DFT results

According to LDA, Bi3SbTe6 (R3m) (-0.5% biaxial strain in the (0001) plane) has a cell volume per atom of 32.6 Å³ per atom. At the GGA-PBEsol level, the zirconium titanium nitride ZrTi2N3 (Immm, #71) (+1% biaxial strain in (001), no Poisson relaxation) shows a mean density of states in a window of roughly ±0.2 eV centred on EF of 0.420 states/eV per atom, a strain energy Es of 4.019 meV atom⁻¹ and an average in-plane normal stress (+ tensile, − compressive) of 6.462 GPa. According to GGA-PBEsol, NbW6 intermetallic (C2/m, #12) (+3% (001) biaxial strain) has a mean density of states in a window of roughly ±0.2 eV centred on EF of 0.387 states/eV per atom. At the r²SCAN level, the hafnium titanium molybdenum silicide Hf2TiMoSi4 (Pmmm, #47) (pressure: 12 GPa) shows a cell volume per atom of 14.7 Å³ per atom. At the GLLB-SC level, PtHfS2Se2 (P3m1, #156) (-1% axial strain in the [1-100] direction) (remark: doubtful: the result may have an error that comes from the set-up or the analysis) shows an average electron effective mass of 0.58 m_0. According to SevenNet-l3i5+D3(BJ) (machine-learned potential), In2SeS (P-6m2) (+0.8% biaxial strain in the (0001) plane) has a cell volume per atom of 28.4 Å³ per atom. At the GGA-PBEsol level, MgCd6SeTe6 (Cm, #8) (remark: doubtful: it includes the strain energy of another functional's geometry) shows a ΔHf of -0.44 eV per atom. At the GGA-PBE level, ScCsOS (Pmm2, #25) shows a D_calc of 3.471 g/cc, a mean NN distance of 2.380 Å, an a-axis lattice constant of 3.588 Å, a b lattice parameter of 4.226 Å, a c lattice constant of 7.128 Å and an average of the 2 shortest interatomic distances from the Sc site of 2.033 Å. According to PBE+U, Rb2KCrF6 (Fm-3m) has an a-axis lattice constant of 9.004 Å. In the lab, Rb2KCrF6 (Fm-3m) shows a = 8.817 Å (diffraction). According to MACE-MPA-0 (machine-learned potential), zincblende Si0.5Ge0.5 has a cell volume per atom of 21.7 Å³ per atom. At the Stillinger-Weber (force field) level, ZnCdSeTe (P3m1, #156) (+1.6% axial strain in the [11-20] direction) (remark: without LO-TO splitting) shows a highest optical phonon frequency at Γ of 300 cm⁻¹. At the GGA-PBE level, Cs2AgSbI6 (cesium silver antimony iodide) (P4/mmm, #123) (uniaxial [110] strain of -2.25%, laterally clamped) shows a strain energy Es of 2.229 meV atom⁻¹ and a uniaxial tensile stress (negative in compression) of -0.708 GPa.